Simulation summary

formula	space group	case	functional	remark	K0 [GPa]	experiment
NbTaNa₂O₆	#146	-	PBE	-	112	-
FeMn	#221	-	LDA	-	289	-
HgCdSTe	R3m	-	Stillinger-Weber (force field)	-	50	-
Sn₂PbZn₃P₆	#115	-	PBE	-	63	-
cubic perovskite lanthanum gallium oxide	-	-	PBE	-	177	LaGaO3 (Pnma): bulk modulus 165 GPa (second-order Birch-Murnaghan fit to published V-P data)
CoFe₇	#10	-	MACE-MPA-0 (machine-learned potential)	-	212	-
silver gallium ditelluride	#122	-	LDA	-	54	bulk modulus 41.21 GPa (powder)
Ge₃C	#160	-	PBE	-	82	-
GeSi₅	#156	-	r2SCAN	-	93	-
HfSn₄Ge₃	#156	-	SevenNet-l3i5 (machine-learned potential)	-	55	-
rock-salt scandium mononitride	#225	-	PBEsol	-	213	bulk modulus 221 GPa (powder, synchrotron XRD in a diamond anvil cell to 53.9 GPa)
SnGe	F-43m	-	vdW-DF-cx	-	52	-
spinel magnesium ferrite	-	-	CHGNet 0.3.0 (machine-learned potential)	not the ground state	109	bulk modulus 170.5 GPa (spinel, 300 K, powder XRD equation of state)
cubic indium(III) phosphide	#216	-	r2SCAN	-	69	bulk modulus 71 GPa (cubic)
Zn₂HgO₃	#5	-	MACE-MPA-0 (machine-learned potential)	-	109	-
barium titanium oxide	#221	on the lattice of PbTiO3	LDA	-	239	unstrained BaTiO3 (cubic perovskite, Pm-3m): bulk modulus 200 GPa